First-principles data

compound & space group & case & functional & remark & result & observed \\
\hline
NbSi & Pnma & - & GGA-PBEsol & - & softest optical mode frequency at q = 0 (negative if unstable) 132.3 cm⁻¹ & - \\
diindium selenide (In2Se) & P-3m1 & - & HSE03 & - & average volume per atom 28 Å³ per atom & - \\
CdLaYAl & F-43m & - & AM05 & - & ΔH_f -0.3 eV atom⁻¹ & - \\
Sc2Cu3In2 & R-3m & - & GGA-PBEsol & - & softest optical mode frequency at q = 0 (negative if unstable) 75.91 cm⁻¹ & - \\
Ta4GaSi & I422 & on the lattice of Zr4GaSi & BEEF-vdW & - & mean density of states in a window of roughly ±0.2 eV centred on E_F 0.669 states/eV per atom & - \\
MgCd4Te5 & R3m & uniaxial [1-100] strain of +0.75% & r²SCAN & - & strain-induced change in total energy 0.246 meV per atom; axial stress under uniaxial loading (tensile positive) 0.300 GPa & - \\
MnNi3S4 & P-43m & -1.5% biaxial strain in the (110) plane & HSE & - & mean density of states in a window of roughly ±0.2 eV centred on E_F 0.329 states/eV per atom; strain-induced change in total energy 2.918 meV per atom; average in-plane normal stress (+ tensile, − compressive) -1.915 GPa & - \\
TaNO & I41md & -3% biaxial strain in the (001) plane & LC-ωPBE & - & calculated min. direct gap 8.487 eV; strain-induced change in total energy 27.85 meV per atom; average in-plane normal stress (+ tensile, − compressive) -10.75 GPa & unstrained TaNO (C2/m): smallest direct gap 2.59 eV (powder, optical) \\
Hg2STe & P-4m2 & +3% (001) biaxial strain & r²SCAN & - & softest optical mode frequency at q = 0 (negative if unstable) 16.79 cm⁻¹ & - \\
CsKH2O2 & P1 & - & DD-RSH-CAM & - & calculated band gap 7.6 eV & - \\
CaBeSi & F-43m & - & HSE12s & - & average volume per atom 21 Å³ per atom & - \\
HfGe2Si3N8 & R-3m & - & GGA-PBEsol & - & elastic stiffness constant C13 108.7 GPa; elastic stiffness constant C33 485.5 GPa; elastic stiffness constant C44 154.6 GPa; ν_H 0.222; polycrystalline P-wave velocity 8.549 km/s; shear sound speed (polycrystalline) 5.110 km/s & - \\
Y4Rh4PbSi3 & I4mm & - & r²SCAN & - & ΔH_f -0.9 eV atom⁻¹ & - \\
AlB2-type zirconium boride & - & +1% (10-10) biaxial strain & GGA-PBEsol & - & average volume per atom 10 Å³ per atom & unstrained ZrB2 (P6/mmm): volume 10.18 Å³/atom (diffraction) \\
ilmenite-type zinc tin trioxide & - & - & rigid-ion Morse (force field) & - & average volume per atom 11 Å³ per atom & - \\
La2AlPb & Amm2 & - & r²SCAN & - & calculated band gap 0.0 eV & - \\
Ta2RhRu & P4/mmm & - & HSE & - & average volume per atom 16 Å³ per atom & - \\
Sc6NiRu2Ir3 & C2/m & uniaxial [010] strain of +2% & r²SCAN & - & maximum first-shell Ir–neighbour separation r_max 2.780 Å; ⟨ε_⊥⟩ -0.537 % & - \\
TiNbWCu & Pmmm & - & GGA-PBEsol & - & softest optical mode frequency at q = 0 (negative if unstable) 122.7 cm⁻¹; EPC constant λ 0.499; electronic mean free path at T = 300 K 4.647 nm & - \\
Ag2Ga2S3Te & C2 & +1.5% (001) biaxial strain & GGA-PBEsol & - & softest optical mode frequency at q = 0 (negative if unstable) 29.39 cm⁻¹ & - \\
Sr5CaAg4Hg2 & C2/m & constrained to the Sr5CaAg4Zn2 lattice & r²SCAN & - & mean density of states in a window of roughly ±0.4 eV centred on E_F 0.705 states/eV per atom & - \\
Co2WSi3 & P-4m2 & - & HSE & - & calculated min. direct gap 0.911 eV; hole effective mass (harmonic mean over directions) 0.348 mₑ; G_VRH 116.0 GPa; Young's modulus (Voigt–Reuss–Hill average) 296.9 GPa; elastic stiffness constant C11 409.9 GPa; elastic stiffness constant C12 108.2 GPa & - \\
MgCdSi2P4 & I-4 & +2.4% (001) biaxial strain, out-of-plane dimension fixed & r²SCAN & without LO-TO splitting & highest-frequency Γ mode without LO–TO splitting 452 cm⁻¹ & - \\
SrPt3Zn2 & P6/mmm & - & SevenNet-0 (machine-learned potential) & - & elastic stiffness constant C44 33.19 GPa; ν_H 0.365; polycrystalline P-wave velocity 3.955 km/s; shear sound speed (polycrystalline) 1.823 km/s; Debye temperature Θ_D from the average sound velocity 230.3 K & - \\
YSc3Zn4 & P4/mmm & - & AM05 & doubtful: it includes the strain energy of another functional's geometry & ΔH_f -0.4 eV atom⁻¹ & - \\
ScAg5 & P-62m & - & r²SCAN & - & lattice constant a 5.054 Å; unit-cell parameter c 4.842 Å; crystallographic density D_x 9.060 g/cm³; mean nearest-neighbour distance 2.911 Å & - \\
LaGa2Sb & P4/mmm & - & HSE12s & - & calculated band gap 0.0 eV & - \\
InGaN2 & R3m & at 4 GPa & PET-OMAD-S (machine-learned potential) & - & average volume per atom 13 Å³ per atom & - \\
IrO2 & P42/mnm & +2% uniaxial strain along [100], other dimensions held & r²SCAN & without LO-TO splitting & highest-frequency Γ mode without LO–TO splitting 721 cm⁻¹ & unstrained IrO2 (rutile, P42/mnm): highest zone-centre phonon 752 cm⁻¹ (A1g, highest of Raman-active modes only, Raman scattering) \\
Sb2S2Se & R-3m & at 1.5 GPa & DFT-LDA & without LO-TO splitting & highest-frequency Γ mode without LO–TO splitting 282 cm⁻¹ & - \\
Zr2N2Te & P6_3/mmc & - & PET-MAD-S 1.6 (machine-learned potential) & without LO-TO splitting & highest-frequency Γ mode without LO–TO splitting 602 cm⁻¹ & - \\
Pt2Mo-type MoNi2 & Immm & -1.5% (001) biaxial strain & PET-OMAD-S (machine-learned potential) & - & strain-induced change in total energy 8.000 meV per atom; average in-plane normal stress (+ tensile, − compressive) -7.269 GPa & - \\